Simulation summary

Ag2 Bi2 Li1 Sc1 (C2/m) | LDA (remark: doubtful: the average over energy may be far from the value at the Fermi level itself, and can even change the other way) | density of states N(E) averaged over approximately EF ± 0.4 eV 0.379 states/eV per atom
Ag3 Au1 Se2(10-10) surface (R32), film thickness 8.4 Å | PBEsol | calculated band gap 0.42 eV [measured: bulk Ag3 Au1 Se2 (I4132): band gap 0.9 eV (powder, diffuse reflectance)]
HfNb2Se6 (C2/m), sheet, 2 layers | rVV10 | cleavage energy 0.49 J m-2
C2 Sc4 Se1 Sn1 (P-6m2), neutral Se on the Sn site, periodic cell with 32 atoms | r²SCAN | density of states N(E) averaged over approximately EF ± 0.4 eV 0.191 states/eV per atom
V1 W1, (001) slab, slab thickness ca. 9 Å, Miller indices {110} referred to the underlying cubic lattice | MS-PBEl | calculated band gap 0.00 eV
Ni1 Rh1 Ru4(11-20) surface (P3m1), film thickness 6.7 Å | HSE06 | WF 4.49 eV
Al4 Ir3 Pt1(110) surface (P4/mmm), film thickness 8.2 Å | r²SCAN | WF 5.09 eV
Cr5Al (P4/mmm), (110) surface, 6.1 Å film | MACE-MPA-0 (machine-learned potential) | γ_surf 2.54 J m-2
LiCN4H2O, B substituting for C in a sheet, 1 in 4 | HSE06 | calculated maximum bandgap in the neighbourhood of the Fermi energy 3.022 eV | calculated energy gap between occupied and unoccupied states 1.744 eV | net magnetic moment of the simulation cell (spin only) 1 Bohr magnetons | highest spin moment of any atom 0.098 Bohr magnetons
Nb6 Ta1 Ti1 (Amm2), Mn-on-Nb substitution (site 2 of 4), 1 out of 24 | r2SCAN+rVV10 | substitutional energy 0.41 eV
Se3 Te1 Ti1 Zr1 (Pm) | HSE06+D3(BJ) | density of states N(E) averaged over approximately EF ± 0.4 eV 0.185 states/eV per atom
GeSb2Te4 (GST-124) (Pbam), neutral Sb on the Ge site, 28-atom simulation cell, with respect to the elemental phases | SOGGA (remark: doubtful: it includes the strain energy of another functional's geometry) | formation energy 0.06 eV